First-principles data

| formula | symmetry | case | measured | functional | remark | result |
|---|---|---|---|---|---|---|
| Ca3WO6 | P21/c | -1.2% uniaxial strain along [100] | Ca3WO6 (P21/c): a = 5.546, b = 5.809 Å (powder X-ray diffraction, on the paper's own axes) | r2SCAN meta-GGA | - | length of lattice vector a 5.478 Å; unit-cell edge length b 5.857 Å; c 9.701 Å; crystallographic density D_x 5.153 g/cm^3; nearest-neighbor distance averaged over all atoms 2.041 Å; distance from tungsten to the closest atom in its first coordination shell 1.919 Å |
| La2SiO5 | C2/c | - | - | DFT (PBEsol) | - | electron effective mass m* 0.70 m₀ |
| Ba3ZnO4 | Amm2 | - | - | r2SCAN meta-GGA | - | energy at which optical absorption first reaches 10 per micrometre 3.985 eV; reflectance R at λ = 589 nm 12.71 %; n at 589 nm 2.108; k (589 nm) 0.009; n at 193 nm 1.743; k (193 nm) 0.950 |
| Ni4Ru3Al | Pmmm | - | - | r2SCAN meta-GGA | - | formation enthalpy -0.05 eV/atom |
| Pt3C | P6_322 | - | - | r2SCAN meta-GGA | - | reflectance R at λ = 589 nm 48.66 %; k (193 nm) 1.982 |
| CrFe2Ni9 | P4/mmm | - | - | r2SCAN meta-GGA | - | net magnetic moment μ 1.25 Bohr magnetons per atom |
| BaMgAg2Nb2O8 | P-3 | - | - | r2SCAN meta-GGA | - | crystallographic density D_x 5.615 g/cm^3; nearest-neighbor distance averaged over all atoms 2.006 Å; length of lattice vector a 5.681 Å; c 7.314 Å; avg. NN distance at the Nb site (4 neighbors) 1.856 Å |
| Zr6FeBi2 | P-62m | - | - | MACE-MPA-0 (machine-learned potential) | - | atomic volume 22.2 Å3/atom |
| CuInSn2O6 | R3 | - | - | DFT-LDA | doubtful: it includes the strain energy of another functional's geometry | formation enthalpy -1.72 eV/atom |
| C4H12F4O2S2Sn2 | P-1 | at 6 GPa | - | rVV10 | - | lowest q = 0 optical phonon frequency ν_opt (minus sign if imaginary) 70.91 1/cm |
| CaSc2HfO6 | P4/mmm | - | - | r2SCAN meta-GGA | doubtful | hole conductivity effective mass (directional harmonic mean) 1.040 m₀ |
| Hg5ZnSe5Te | P3 | - | - | PET-OMat-S (machine-learned potential) | - | Voigt–Reuss–Hill shear modulus 14.33 GPa; aggregate Young's modulus Y (VRH) 38.54 GPa; c11 60.51 GPa; c12 35.35 GPa; c13 26.59 GPa; c33 75.22 GPa |